* Ta3NbSi4C8 (space group I-4m2): PET-OMat-S (machine-learned potential) formation energy from the elements 0.17 eV per atom
* Zn2GeSiN4 (space group Pc): PW91 (remark: doubtful: it includes the strain energy of another functional's geometry) formation energy from the elements -0.52 eV per atom
* Ca3As2O8 (space group R-3m): SevenNet-l3i5 (machine-learned potential) formation energy from the elements -2.23 eV per atom [experiment: Ca3As2O8 (R3c): formation enthalpy -3330.5 kJ/mol, or -2.6553 eV/atom (298 K)]
* Na2Cd3Se2S2 (space group Cmm2): LDA (remark: doubtful: it includes the strain energy of another functional's geometry) formation energy from the elements -0.75 eV per atom
* In2GaAlAsN3 (space group Pm): MACE-MPA-0 (machine-learned potential) formation energy from the elements -0.29 eV per atom
* InAl4GaN6 (space group Cm): PBE+D3(BJ) (remark: doubtful: it includes the strain energy of another functional's geometry) formation energy from the elements -1.04 eV per atom
* ZnCd3Te4 (space group P-43m): PBEsol formation energy from the elements -0.38 eV per atom
* La2CoNi (space group R3m): PBE formation energy from the elements -0.18 eV per atom
* VCo2NiSi2 (space group Pmn21): rVV10 (remark: doubtful: it includes the strain energy of another functional's geometry) formation energy from the elements -0.40 eV per atom
* K8ZnHgP2As2 (space group Pm): PBEsol formation energy from the elements -0.40 eV per atom
* Ti2Ta2NbVC6 (space group Amm2): LDA (remark: doubtful: it includes the strain energy of another functional's geometry) formation energy from the elements -0.72 eV per atom
* NaBiSSe (space group R3m): PBEsol formation energy from the elements -0.75 eV per atom
* Li12Cl9I2Br (space group C2/m): PBE formation energy from the elements -1.71 eV per atom
* zinc-blende GaSb (space group F-43m): PET-OMat-S (machine-learned potential) formation energy from the elements -0.14 eV per atom [experiment: formation enthalpy -41.9 kJ/mol]
* HfPdSi (space group Pnma): SevenNet-l3i5 (machine-learned potential) formation energy from the elements -0.96 eV per atom
* Sb4Se3Te3 (space group Pm): r2SCAN+D3(BJ) (remark: doubtful: it includes the strain energy of another functional's geometry) formation energy from the elements -0.17 eV per atom
* Ba2SrHf3O9 (space group Cmmm): rSCAN (remark: doubtful: it includes the strain energy of another functional's geometry) formation energy from the elements -3.75 eV per atom
* WN (space group P63/mmc): PBEsol formation energy from the elements -0.42 eV per atom [experiment: WN (δ, WC-type, P-6m2): formation enthalpy -24.5 kJ/mol (298 K)]
* Ge2SSe (space group Pmc21), sheet, 1 layer: MACE-MPA-0 (machine-learned potential) (remark: doubtful: it includes the strain energy of another functional's geometry) formation energy from the elements -0.22 eV per atom
* Nb2Sn2S5Se3 (space group Cm): LDA formation energy from the elements -0.76 eV per atom
* CoCl3 (space group P63/mcm): rev-vdW-DF2 formation energy from the elements -0.77 eV per atom
* GeSiO4 (space group I-4): PBE formation energy from the elements -2.09 eV per atom
* TaNbCr4 (space group P63mc): PBEsol formation energy from the elements -0.06 eV per atom
* ilmenite-type ZnSnO3 (space group R-3): PBE+D3(BJ) formation energy from the elements -1.62 eV per atom
* MgCdTe2 (space group I-42d): RPBE (remark: doubtful: it includes the strain energy of another functional's geometry) formation energy from the elements -0.69 eV per atom
* In2TeSe (space group Cm): r2SCAN+D3(BJ) formation energy from the elements -0.54 eV per atom
* Hf2Zr2TaNbN6 (space group Amm2): r2SCAN+SOC (remark: doubtful: it includes the strain energy of another functional's geometry) formation energy from the elements -1.63 eV per atom
* 1T'-MoTe2: PBE+D3(BJ) formation energy from the elements -0.25 eV per atom [experiment: formation enthalpy -84 kJ/mol (powder, 298.15 K, quoted from O'Hare and Hope)]
* TaWN2 (space group P-6): PBEsol formation energy from the elements -0.83 eV per atom
* Ta2W2CN3 (space group Fmm2): WC formation energy from the elements -0.98 eV per atom
* TiSn2S6 (space group C2/m), sheet, 1 layer: PET-OMAD-S+D3(BJ) (machine-learned potential) formation energy from the elements -0.71 eV per atom
* Ba3Ti2NbO9 (space group P-3m1): r2SCAN (remark: doubtful: it includes the strain energy of another functional's geometry) formation energy from the elements -3.34 eV per atom